Benchmark for C3H5N3S (P21/c)

Volume: calculated: r2SCAN+rVV10 10.83 Å³/atom | experiment: 11.26 Å³/atom (150 K, diffraction)